ZrAg2SeTe2 in Cmc2_1 was studied in PET-OMat-S (machine-learned potential) (remark: without LO-TO splitting), where its highest zone-center phonon equals 251 cm-1.
Within SevenNet-l3i5 (machine-learned potential), In3Ga2P2Sb3 in R3m (+0.5% uniaxial strain along [0001]) is found to have a volume of 30 Å³/atom.
Within r²SCAN, MgSn2Sb2 in Cmc21 (remark: without LO-TO splitting) is found to have a highest zone-center phonon of 209 cm-1.
Bi2Se3 in R-3c was studied in r²SCAN+D4 (remark: without LO-TO splitting), where its highest zone-center phonon equals 177 cm-1. In the lab, Bi2Se3 (rhombohedral tetradymite, R-3m) shows a highest zone-centre phonon of 178.2 cm⁻¹ (single crystal, 10 K, Raman scattering).
Within PET-OMAD-S (machine-learned potential), Cu2SrMg in P6_3/mmc is found to have an elastic constant C44 of 12.89 GPa, a Poisson's ratio (Hill average) of 0.301, a longitudinal speed of sound in a polycrystal of 3.733 km/s, a transverse speed of sound in a polycrystal of 1.993 km/s and an elastic Debye temperature of 235.3 K.
Within GGA-PBEsol, AlHf4TiC2 in P-6m2 is found to have a formation energy of -0.6 eV/atom.
Within r²SCAN, Zn2MgSeTe2 in P3m1 is found to have a formation energy of -0.8 eV/atom.
Within MS-B86bl, ZnIrCu2 in P4/mmm is found to have a volume of 13 Å³/atom.
Within HSE, Ga2Te5 in I4/m (under uniaxial strain of +2.25% in the [100] direction, other dimensions fixed) is found to have a computed smallest direct gap of 1.746 eV, an energy relative to the unstrained cell of 1.846 meV/atom and a uniaxial stress, positive in tension of 0.784 GPa. Measurements on Ga2Te5 (I4/m) find a smallest direct gap of 1.36 eV (film, optical absorption corrected for scattering).
Within r²SCAN, HfCdN2 in R-3m is found to have a lowest optical phonon at the zone centre (negative if imaginary) of 66.54 cm⁻¹.
Within optPBE-vdW, Ba2NaKBr6 in R3 (-1.5% isotropic strain within the (0001) plane) is found to have a computed smallest direct gap of 4.521 eV.
Pt2Nb3V3 in R32 (lattice fixed to that of Ta3Nb3Pt2) was studied in GGA-PBEsol, where its magnetic moment equals 0.1 μB/atom.
AlB2-type Zn2Sc was studied in PET-MAD-S 1.6 (machine-learned potential), where its elastic constant C44 equals 39.80 GPa, its Poisson's ratio (Hill average) equals 0.243, its longitudinal speed of sound in a polycrystal equals 4.904 km/s, its transverse speed of sound in a polycrystal equals 2.857 km/s and its elastic Debye temperature equals 366.4 K.
EuCo2Ge2 in I4/mmm was studied in GGA-PBEsol (remark: without LO-TO splitting), where its highest zone-center phonon equals 302 cm-1.
AgNiC4N4 in Cmcm was studied in mTASK, where its largest spin moment on one atom equals 0.564 μB.
Within LDA, Cu7Rh in P4/mmm is found to have a formation energy of 0.0 eV/atom.